First-principles data

HSE06 predicts that K₂V₃O₈ fresnoite has a computed E_gap of 2.98 eV. In the lab, K2V3O8 (P4bm) shows an optical gap of 0.5 eV (in the basal plane, ab-plane reflectance with Kramers-Kronig analysis).
r²SCAN predicts that CaB₂S₄ in Pbcn has a B–S nearest-neighbor distance of 1.78 Å and a Ca–S nearest-neighbor distance of 2.83 Å.